According to LDA, MoNbS4 (space group P-6m2, no. 187) has a D(E) averaged from about 0.2 eV below to about 0.2 eV above EF of 0.434 states/eV per atom.
In the lab, YNaS2 (R-3m) shows a = 3.968, c = 19.89 Å (α-NaFeO2 type, X-ray diffraction). According to PBEsol, YNaS2 (space group R-3m, no. 166) has an a-axis lattice constant of 3.935 Å, a unit cell dimension c of 19.76 Å, a mass density of 3.308 g cm⁻³ and a mean nearest-neighbour (NN) spacing of 2.766 Å.
At the MACE-MPA-0 (machine-learned potential) level, Sn3TiS4Te4 (space group C2/m, no. 12) (+1.8% shear strain between [100] and [010]) shows an elastic strain energy of 0.383 meV per atom and a shear stress component of 0.238 GPa.
In the lab, NiNd2O4 (P42/ncm) shows an ordered moment of 3.2 μB (for Nd, at 1.5 K, by neutron diffraction, on a polycrystal). At the HSE06 level, NiNd2O4 (space group I4/mmm, no. 139) (+2% biaxial strain in the (110) plane) shows a largest local magnetic moment (spin contribution) of 2.826 Bohr magnetons.
According to MS2, MnMo (space group Cmmm, no. 65) (+1% uniaxial strain along [100]) has a D(E) averaged from about 0.2 eV below to about 0.2 eV above EF of 0.795 states/eV per atom, a ⟨vF⟩ of 5.211 10⁵ m/s, a spin polarisation in the vicinity of the Fermi level of 30.20 % and a largest local magnetic moment (spin contribution) of 1.612 Bohr magnetons.
At the PET-OMAD-S (machine-learned potential) level, SnSi5 (space group Imm2) shows a V/N of 22.0 Å3/atom.
At the LDA level, MoGeSi (space group I4mm, no. 107) (-3% biaxial strain in the (001) plane) shows a V/N of 13.2 Å3/atom.
According to PBEsol, LuYSi2O7 (space group C2, no. 5) (+2.25% uniaxial strain along [010]) has an a-axis lattice constant of 6.755 Å, a b of 9.050 Å, a unit cell dimension c of 4.686 Å, a mass density of 5.130 g cm⁻³, a mean nearest-neighbour (NN) spacing of 1.744 Å and a minimum first-shell distance around Y of 2.233 Å.
According to PBE, TaNb3C4 (space group C2/m) (at 1.5 GPa) has a D(E) averaged from about 0.2 eV below to about 0.2 eV above EF of 0.360 states/eV per atom.
According to HSEsol, W2MoSe9 (space group Cmmm, no. 65) has a calculated band gap of 0.00 eV.
According to MACE-MPA-0 (machine-learned potential), BiAgO2 (space group P4mm, no. 99) (on the lattice of AuBiO2) (remark: doubtful: it relaxed to a cell whose proportions differ from the given one's by over 8%) has a frequency of the lowest Γ-point optical mode (negative values denote imaginary frequencies) of 79.38 cm-1.
At the PBE level, Ga4ISe2S (space group Cm, no. 8) shows a D(E) averaged from about 0.2 eV below to about 0.2 eV above EF of 0.418 states/eV per atom.
According to SevenNet-l3i5 (machine-learned potential), Ga2AlScO6 (space group R3, no. 146) has a V/N of 10.2 Å3/atom.
According to PBEsol, Al2GaInP4 (space group P3m1, no. 156) (+3% biaxial strain in the (0001) plane, other dimensions held) has an elastic strain energy of 21.67 meV per atom and an average in-plane stress (tensile positive) of 5.101 GPa.
At the MACE-MPA-0 (machine-learned potential) level, Cu2CaSrO4 (space group P4/mmm, no. 123) (-0.5% biaxial strain in the (001) plane) shows a V/N of 12.7 Å3/atom.
Experiment gives AuSn4 (Aea2) a formation enthalpy of -39.5 kJ/mol (solution calorimetry). According to PBE+rVV10L, eta-AuSn4 (space group Ccce) (remark: doubtful: it includes the strain energy of another functional's geometry) has an E_f of -0.12 eV atom⁻¹.